DFT results

Mg4Sc5Al (space group P4/mmm)
functional: MS-B86bl
density of states within about 0.4 eV of the Fermi level: 0.877 states/eV per atom

MnSb2 (space group Pa-3)
functional: MS-PBEl
density of states within about 0.4 eV of the Fermi level: 0.304 states/eV per atom
spin polarisation near the Fermi level: 2.26 %
largest spin moment on one atom: 3.231 μB
observed: MnSb2 (Pnnm): ordered moment = 2.7 μB (for Mn, 4 K, powder neutron diffraction)